{"formula": "K2AgVS4", "sg": "I-42m", "xc": "r²SCAN+rVV10", "volume [Å³ per atom]": 23.1, "observed": "K2AgVS4 (Fddd): volume = 26.18 Å³/atom (diffraction)"}
{"formula": "NaCuS", "sg": "No. 63", "xc": "DFT-r2SCAN", "formation energy [eV per atom]": -0.74}
{"formula": "KSnSb", "sg": "P63mc", "xc": "DFT-r2SCAN", "formation energy [eV per atom]": -0.44}
{"formula": "Ag2BiSbSe4", "sg": "No. 166", "xc": "r²SCAN+rVV10", "density [g/cm³]": 7.49, "cohesive energy [eV/atom]": 3.09}
{"formula": "Cu4Au2O7", "sg": "No. 5", "xc": "r²SCANh", "magnetic moment [μB per atom]": 0.00}
{"formula": "Ti2TlC MAX phase", "xc": "r²SCAN+rVV10", "density [g/cm³]": 8.57, "energy above competing phases [meV/atom]": -46, "cohesive energy [eV/atom]": 5.69, "states at Fermi level [per eV per atom]": 0.28, "observed": "density = 8.59 g/cm³ (X-ray diffraction)"}
{"formula": "Ba6Pb2AsH", "sg": "No. 225", "xc": "r²SCAN+rVV10", "density [g/cm³]": 5.51, "energy above competing phases [meV/atom]": 164, "cohesive energy [eV/atom]": 3.23, "states at Fermi level [per eV per atom]": 0.03}
{"formula": "Na2UF6", "sg": "No. 147", "xc": "PET-OMat, harmonic (on a structure that the potential relaxed and DFT didn't)", "lowest optical phonon at Γ (negative if imaginary) by a learned potential [cm⁻¹]": 59, "highest phonon at Γ without the LO shift by a learned potential [cm⁻¹]": 461, "lowest phonon among the waves that double the cell (negative if imaginary) by a learned potential [cm⁻¹]": 27, "most imaginary phonon (negative, or 0 if there is none) by a learned potential [cm⁻¹]": 0, "top of the phonon spectrum by a learned potential [cm⁻¹]": 471, "mean phonon frequency by a learned potential [cm⁻¹]": 212}
{"formula": "Ti3Pt3Al2", "sg": "No. 193", "xc": "DFT-PBE", "volume [Å³ per atom]": 16.1}
{"formula": "Sc5Ni3C6", "sg": "No. 25", "xc": "DFT-r2SCAN", "density [g/cm³]": 4.63, "energy above competing phases [meV/atom]": 73, "cohesive energy [eV/atom]": 6.16, "states at Fermi level [per eV per atom]": 0.55}
{"formula": "CrB-type NbB", "sg": "Cmcm", "xc": "DFT-r2SCAN", "density [g/cm³]": 7.54, "energy above competing phases [meV/atom]": -49, "cohesive energy [eV/atom]": 7.16, "states at Fermi level [per eV per atom]": 0.23, "observed": "density = 7.5 g/cm³"}
{"formula": "CsTl4I5", "sg": "No. 87", "xc": "r²SCAN+rVV10", "volume [Å³ per atom]": 44.8}